## Cd4Mn2Se3Te3 in Pm
GGA-PBE results
V/N: 31 A^3/atom

## Nb$_{2}$Li$_{16}$N$_{8}$O in No. 148, (11$\bar{2}$0) in-plane biaxial strain of +1.5%
GGA-PBE results
V/N: 10 A^3/atom

## Ca3Cd in Fm-3m
GGA-PBE results
V/N: 33 A^3/atom

## Zn$_{2}$MgO$_{3}$ in No. 164
GGA-PBE results
V/N: 10 A^3/atom

## BAl$_{3}$N$_{4}$ in No. 6
PET-MAD-S 1.6 (machine-learned potential) results
V/N: 9 A^3/atom

## Janus SnSSe
PBE+D3(BJ) results
V/N: 24 A^3/atom

## CuPt-ordered In$_{0.5}$Ga$_{0.5}$Sb, (0001) in-plane biaxial strain of -2.25%
GGA-PBE results
V/N: 32 A^3/atom

## rock salt tin telluride in No. 225, (001) in-plane biaxial strain of -1%
GGA-PBE results
V/N: 33 A^3/atom
experiment: unstrained SnTe (Fm-3m): volume = 31.11 Å³/atom (diffraction)

## LuIn$_2$Bi$_2$As in P-6m2, at 1.5 GPa
DFT-LDA results
V/N: 33 A^3/atom

## MgSi2 in P-3m1
MACE-MPA-0 (machine-learned potential) results
V/N: 19 A^3/atom

## α-gallium nitride, (0001) in-plane biaxial strain of +1.2%
GFN1-xTB (tight binding) results
V/N: 13 A^3/atom
experiment: unstrained GaN (P63mc): volume = 11.52 Å³/atom (diffraction)

## rock salt yttrium nitride in No. 225, uniaxially strained by +1.6% along [110]
RPBE results
V/N: 15 A^3/atom
experiment: unstrained YN (Fm-3m): volume = 14.50 Å³/atom (diffraction)

## Cd$_{3}$PSb in No. 156, at 2 GPa
revPBE+D3(BJ) results
V/N: 23 A^3/atom

## α-aluminum hydride, (0001) in-plane biaxial strain of -0.8%
DFT-LDA results
V/N: 8 A^3/atom
experiment: unstrained AlH3 (Pnnm): volume = 9.52 Å³/atom (293 K, diffraction)

## In$_{3}$P$_{2}$As in No. 119
GGA-PBE results
V/N: 28 A^3/atom

## Si$_{2}$CGe in No. 31, (001) in-plane biaxial strain of -2.25%
PET-OMAD-S (machine-learned potential) results
V/N: 14 A^3/atom

## MnPtP in P-62m
MACE-MPA-0 (machine-learned potential) results
V/N: 14 A^3/atom

## CoNiTi2O6 in R3, +1.2% uniaxial strain along [0001]
GGA-PBEsol results
remark: not the ground state
V/N: 10 A^3/atom

## ordered Ge$_{0.5}$Si$_{0.5}$O$_{2}$ in No. 65, uniaxially strained by -1% along [100]
PET-OMat-S+D3(BJ) (machine-learned potential) results
V/N: 9 A^3/atom

## VNb$_{2}$N$_{3}$ in No. 12
r2SCAN meta-GGA results
V/N: 10 A^3/atom

## CdI2-type rhodium ditelluride
DFT-LDA results
V/N: 23 A^3/atom
experiment: RhTe2 (Pa-3): volume = 22.27 Å³/atom (diffraction)

## InGa3O6 in R3
PET-OMAD-S (machine-learned potential) results
V/N: 10 A^3/atom

## nickel phosphorus trisulfide (NiPS$_{3}$) in No. 12, (001) in-plane biaxial strain of +0.5%
DFT-LDA results
V/N: 17 A^3/atom

## Ta2NbN3 in P-62m
revPBE results
V/N: 12 A^3/atom